At the GGA-PBEsol level, B20 chromium monogermanide (-0.75% [111] uniaxial strain) shows an atomic volume of 12.9 Å³/atom.
At the Stillinger-Weber (force field) level, Cd4STe3 in R3m shows an atomic volume of 31.5 Å³/atom.
According to GGA-PBEsol, intermetallic Ni7Mg in Fm-3m (biaxial ε∥ = -1%, (001) plane) has an atomic volume of 10.8 Å³/atom.
According to CHGNet 0.3.0 (machine-learned potential), potassium tantalate in Pnma (at 3 gigapascals) has an atomic volume of 15.1 Å³/atom. In experiments on KTaO3 (Pm-3m) at ambient pressure, the volume is 12.69 Å³/atom (298 K, diffraction).
At the LDA+U level, cubic CaVO3 in Pm-3m shows an atomic volume of 10.5 Å³/atom.
According to OFR2, Cr2Ru in Fd-3m has an atomic volume of 11.9 Å³/atom.
According to PET-MAD-S 1.6 (machine-learned potential), InGa2AlP2N2 in P2 has an atomic volume of 16.4 Å³/atom.
According to MACE-MPA-0 (machine-learned potential), TiMo3Si2C6 in P3m1 has an atomic volume of 12.0 Å³/atom.
At the GGA-PBEsol level, Sc2CuInO5 (scandium copper indium oxide) in P3m1 (at 3 gigapascals) shows an atomic volume of 11.7 Å³/atom.
At the HSE level, NaLiWO4 in I-4 shows an atomic volume of 16.4 Å³/atom.
According to GGA-PBEsol, intermetallic Nb4Mo3Ni2 in P-3m1 (-2.25% [1-100] uniaxial strain) has an atomic volume of 15.3 Å³/atom.
At the rVV10 level, CHN5O3 in Cc shows an atomic volume of 10.9 Å³/atom. Experimentally, CHN5O3 (Cc) has a volume of 11.22 Å³/atom (173 K, diffraction).
According to CHGNet 0.3.0 (machine-learned potential), cubic perovskite strontium ferrate(IV) in Pm-3m has an atomic volume of 12.0 Å³/atom.
According to rVV10, C16H6Cl2N4 in P2_1/c (at 6 gigapascals) has an atomic volume of 9.1 Å³/atom. When C16H6Cl2N4 (P21/c) at ambient pressure is measured, the volume is 11.69 Å³/atom (296 K, diffraction).
At the HSE level, InGa4P2As3 in Imm2 (biaxial ε∥ = -3%, (001) plane) shows an atomic volume of 22.0 Å³/atom.
According to HISS, TaMo2B2 (tantalum molybdenum boride) in P4/mbm (biaxial ε∥ = +2.4%, (001) plane) has an atomic volume of 12.0 Å³/atom.
According to GGA-PBEsol, hexagonal cesium nickel fluoride (opposite spins on successive (0001) layers) has an atomic volume of 17.2 Å³/atom. Experimentally, CsNiF3 (P63/mmc) has a volume of 17.60 Å³/atom (diffraction).
At the GGA-PBEsol level, cubic tantalum carbide (+0.8% [110] uniaxial strain) shows an atomic volume of 11.0 Å³/atom. Experimentally, unstrained TaC (Fm-3m) has a volume of 11.04 Å³/atom (diffraction).
According to DFT-LDA, intermetallic MgNi2Al in P6_3/mmc has an atomic volume of 13.2 Å³/atom.
At the r²SCAN level, aluminum in R-3m shows an atomic volume of 23.3 Å³/atom. As measured, Al (Fm-3m) has a volume of 16.41 Å³/atom (diffraction).
At the GGA-PBEsol level, intermetallic Ti2Ir in Fd-3m (biaxial ε∥ = +2.4%, (111) plane) shows an atomic volume of 16.3 Å³/atom.
At the r²SCAN level, lithium disulfide in Fm-3m shows an atomic volume of 15.6 Å³/atom.
At the GGA-PBEsol level, CaIn2SiO6 in Cc (biaxial ε∥ = -1.2%, (001) plane) shows an atomic volume of 12.8 Å³/atom.
According to MS-PBEl, Ba2SrCaP2O in Cmcm has an atomic volume of 27.8 Å³/atom.